First-principles data

WC predicts that Cd2CaAs2 (space group P-3m1) (remark: doubtful: it includes the strain energy of another functional's geometry) has a ΔEf of -0.6 eV/atom.

SevenNet-0 (machine-learned potential) predicts that Sn3MgGe2Si2N8 (space group P1) has a ΔEf of -0.3 eV/atom.

r²SCAN gives IrCu3 (space group Pm-3m) (remark: doubtful: it includes the strain energy of another functional's geometry) a ΔEf of 0.1 eV/atom.

r²SCAN gives GaInAsSb (space group Pmn21) (remark: doubtful: it includes the strain energy of another functional's geometry) a ΔEf of -0.3 eV/atom.

DFT-LDA predicts that Co3Rh3Ru2 (space group P3m1) (remark: doubtful: it includes the strain energy of another functional's geometry) has a ΔEf of 0.1 eV/atom.

GGA-PBEsol predicts that Ga4P2AsSb (space group R3m) has a ΔEf of -0.3 eV/atom.

GGA-PBEsol gives anatase-type ZrO2 (space group I41/amd) (remark: doubtful: it includes the strain energy of another functional's geometry) a ΔEf of -3.5 eV/atom. As measured, ZrO2 (monoclinic, P21/c) has a formation enthalpy of -1100.6 kJ/mol (298 K).

MACE-MPA-0+D3(BJ) (machine-learned potential) gives In2B2AsP3 (space group Pm) a ΔEf of 0.2 eV/atom.

PET-OMAD-S+D3(BJ) (machine-learned potential) gives P-WCu2S4 a ΔEf of -0.5 eV/atom.

DFT-LDA gives Sn2Pb3Se4S (space group Cm) a ΔEf of -0.5 eV/atom.

PET-MAD-S 1.6 (machine-learned potential) gives Ga2In2As3Sb (space group R3m) a ΔEf of -0.3 eV/atom.

DFT-LDA predicts that ordered In0.5Ga0.5Te (space group I222) has a ΔEf of -0.2 eV/atom.

GGA-PBEsol predicts that Rb3Cs3Cl3IBr2 (space group Cmm2) has a ΔEf of -1.9 eV/atom.

r²SCAN predicts that Si2CGe (space group R3m) (remark: doubtful: it includes the strain energy of another functional's geometry) has a ΔEf of 0.4 eV/atom.

MACE-MPA-0 (machine-learned potential) predicts that HfZrNb4C2N4 (space group C2/m) has a ΔEf of -1.1 eV/atom.

PET-OMAD-S (machine-learned potential) gives Zn2MgS2Se (space group P3m1) a ΔEf of -0.9 eV/atom.

GGA-PBE predicts that sudburyite (PdSb) (space group P63/mmc) (remark: doubtful: it includes the strain energy of another functional's geometry) has a ΔEf of -0.4 eV/atom.

PBE+D3(BJ) predicts that FeOCl-type TiNI has a ΔEf of -1.3 eV/atom.

r²SCAN+D3(BJ) predicts that Mo3Se5Te (space group Cm) has a ΔEf of -0.7 eV/atom.

GGA-PBE predicts that Ga2Y (space group P6/mmm) has a ΔEf of -0.7 eV/atom. In experiments on it, the formation enthalpy is -204 kJ/mol (give or take 0.024, by direct synthesis calorimetry).

GGA-PBEsol predicts that Al5AsSbP3 (space group Pm) has a ΔEf of -0.4 eV/atom.

DFT-LDA predicts that MoSeTe (space group R3m) has a ΔEf of -0.4 eV/atom.

GGA-PBE gives a sheet of Mo3Se2S4 a ΔEf of -0.8 eV/atom.

DFT-LDA gives PtSn4 (space group Ccce) (remark: doubtful: it includes the strain energy of another functional's geometry) a ΔEf of -0.3 eV/atom.

GGA-PBEsol gives ordered Ga0.5Al0.5P (space group Pm) a ΔEf of -0.5 eV/atom.

DFT-LDA gives SnC2Si2 (space group Cm) (remark: doubtful: it includes the strain energy of another functional's geometry) a ΔEf of 0.5 eV/atom.

GGA-PBE predicts that BiNaO2 (space group P21/m) has a ΔEf of -1.2 eV/atom.

GGA-PBEsol gives GaSc2In3Cu6O12 (space group P-31m) a ΔEf of -1.6 eV/atom.

MS2 predicts that Li4SiO4 (space group Cmcm) (remark: doubtful: it includes the strain energy of another functional's geometry) has a ΔEf of -2.3 eV/atom. In experiments on Li4SiO4 (P21/m), the formation enthalpy is -556.9 kcal/mol (298 K).

GGA-PBEsol gives D022-Ga3Ti (space group I4/mmm) a ΔEf of -0.4 eV/atom.

r²SCAN predicts that MoPAs (space group Cmc21) (remark: doubtful: it includes the strain energy of another functional's geometry) has a ΔEf of -0.4 eV/atom.

PET-OMAD-S (machine-learned potential) gives Re2NbTaSi8 (space group P-1) a ΔEf of -0.5 eV/atom.